DFT-PBEsol gives CaLa2TiO6 in C2/m a mean atomic volume of 13 A^3/atom. r²SCAN+SOC gives monoclinic Ta$_6$O in C2/m a mean atomic volume of 16 A^3/atom. DFT-PBEsol predicts that monoclinic Sn$_3$PbS$_3$Se in Cm has a mean atomic volume of 25 A^3/atom. SevenNet-l3i5 (machine-learned potential) gives trigonal HgSe in P3$_2$21 (-0.75% uniaxial strain along [1-100]) a mean atomic volume of 29 A^3/atom. When unstrained HgSe (F-43m) is measured, the volume is 28.15 Å³/atom (diffraction). DFT-r2SCAN predicts that RuB in I41md has a mean atomic volume of 10 A^3/atom. DFT-r2SCAN gives orthorhombic In$_4$PNSb$_2$ in Amm2 a mean atomic volume of 27 A^3/atom. DFT-PBEsol gives LiZnPO4 in I-4 (-0.5% uniaxial strain along [100]) a mean atomic volume of 12 A^3/atom. As measured, unstrained LiZnPO4 (Cc) has a volume of 11.97 Å³/atom (diffraction). DFT-PBEsol predicts that tetragonal TiPtNiZn in I$\bar{4}$m2 has a mean atomic volume of 13 A^3/atom. MACE-MPA-0 (machine-learned potential) gives tetragonal Cd$_2$SnSiAs$_4$ in I$\bar{4}$2m a mean atomic volume of 27 A^3/atom. TM predicts that trigonal TiMo$_2$SiC$_4$ in P3m1 has a mean atomic volume of 12 A^3/atom. PET-OMAD-S+D3(BJ) (machine-learned potential) predicts that tetragonal Hf$_2$GeN$_4$ in I$\bar{4}$2d (+2.4% uniaxial strain along [001]) has a mean atomic volume of 12 A^3/atom. AM05 gives monoclinic ZnPt$_2$Si$_2$ in C2/m a mean atomic volume of 16 A^3/atom. DFT-HSE06 predicts that tetragonal BeAu$_2$ in I4/mmm has a mean atomic volume of 14 A^3/atom. MS2 gives B2 CaTe a mean atomic volume of 30 A^3/atom. As measured, CaTe (Fm-3m) has a volume of 31.93 Å³/atom (diffraction). DFT-PBEsol gives GdSnN in P4/nmm (at 2 GPa) a mean atomic volume of 20 A^3/atom. DFT-r2SCAN predicts that Ti2MoAl in Fm-3m has a mean atomic volume of 16 A^3/atom.